Calculated properties

In experiments on LiF (Fm-3m), the band gap is 13.7 eV (rock salt, mostly low-temperature values). rock-salt lithium fluoride was studied in GW (G0W0@PBE), where its calculated VBM–CBM gap equals 13.55 eV.
Within DFT-HSE06, tetragonal Ge1 Sb1 Sc1 Te4 [I-4m2, #119] (ε_[001] = +1.5%, uniaxial) is found to have a calculated VBM–CBM gap of 0.00 eV.
Experimentally, MgSiO3 (enstatite, Pbca) has a band gap of 8.8 eV (300 K, normal-incidence specular reflectance). Within GW (G0W0@PBEsol), ilmenite-type magnesium metasilicate is found to have a calculated VBM–CBM gap of 8.34 eV.
trigonal Ga1 N2 Sc1 [P-3m1, #164] was studied in PBE0, where its calculated VBM–CBM gap equals 2.30 eV.
Within PW91, L12 Fe3Ga (ferromagnetic (111) sheets with alternating magnetization) is found to have a calculated VBM–CBM gap of 0.00 eV.
Within DFT-PBE, orthorhombic Au1 Li1 S1 [Fddd, #70] is found to have a calculated VBM–CBM gap of 1.57 eV.
Within DFT (LDA), cubic Ag3 V1 [Pm-3m, #221] (+1% [111] uniaxial strain, lateral dimensions fixed) is found to have a calculated VBM–CBM gap of 0.00 eV.
Within GW (G0W0@PBE), InAl3P2As2 [Pm] is found to have a calculated VBM–CBM gap of 1.66 eV.
Within HSE06@PBE, monoclinic Cl8 Cs4 Hg1 Zn1 [Pm, #6] is found to have a calculated VBM–CBM gap of 4.46 eV.
Within DFT-r2SCAN, orthorhombic Ta1 W2 [Fmmm, #69] (ε_[010] = +1.5%, uniaxial) is found to have a calculated VBM–CBM gap of 0.00 eV.
In experiments on ZrRuSi (Fe2P type, P-62m) at ambient pressure, the band gap is 0 eV (a metal, no gap). Within DFT-r2SCAN, ZrRuSi [P-62m] (at 6 GPa) is found to have a calculated VBM–CBM gap of 0.00 eV.
Within PBE0@PBE, TaCl2I2 [Immm] (+6.75% shear strain between [010] and [100]) is found to have a calculated VBM–CBM gap of 2.61 eV.
CoAg2Cu [Ama2] (-2% uniaxial strain along [010]) was studied in DFT-PBEsol, where its calculated VBM–CBM gap equals 0.00 eV.
Within DFT (LDA), CdMgSe2 [P3m1] is found to have a calculated VBM–CBM gap of 1.27 eV.
As measured, Au0.5Pt0.5 (alloy) has a band gap of 0 eV (metallic, no gap). orthorhombic Au1 Pt1 [Imma, #74] was studied in DFT-PBE, where its calculated VBM–CBM gap equals 0.00 eV.
orthorhombic C1 Mn1 O2 Sr1 [Pmmm, #47] (ε_[100] = +2%, uniaxial) was studied in DFT-PBEsol, where its calculated VBM–CBM gap equals 0.00 eV.
Within GW (G0W0@PBE), tetragonal I2 Li4 Se2 Sr1 [P4/mmm, #123] (applied [001]–[100] shear of +1.5%) is found to have a calculated VBM–CBM gap of 3.85 eV.
Within DFT-PBEsol, rhombohedral C1 Hf1 Si1 W1 [R3m, #160] (ε_[1-100] = -1%, uniaxial) is found to have a calculated VBM–CBM gap of 0.00 eV.
Within DFT-HSE06, monoclinic Cd1 O7 V2 Zn1 [C2, #5] (ordered C2 structure with 33% unlike-atom pairs) is found to have a calculated VBM–CBM gap of 3.71 eV.
monoclinic Hf1 O4 Zr1 [P21, #4] was studied in DFT-HSE06, where its calculated VBM–CBM gap equals 5.35 eV.
In the lab, unstrained Si3N4 (P31c) shows an optical gap of 5.6 eV (powder, diffuse reflectance edge). Within DFT (LDA), alpha-trisilicon tetranitride (ε_[0001] = -2.4%, uniaxial) is found to have a calculated VBM–CBM gap of 4.12 eV.
rhombohedral Al1 N5 Sc4 [R-3m, #166] was studied in DFT-PBE (remark: doubtful: the gap is so narrow that the bands may be crossed or inverted), where its calculated VBM–CBM gap equals 0.14 eV.
tetragonal Ge3 Si1 [P-4m2, #115] (+3.6% biaxial strain parallel to (001), zero out-of-plane strain) was studied in WC, where its calculated VBM–CBM gap equals 0.00 eV.
monoclinic Hf3 Si4 Zr1 [Pm, #6] (biaxially strained by +1.2% in the (001) plane) was studied in DFT-PBEsol, where its calculated VBM–CBM gap equals 0.00 eV.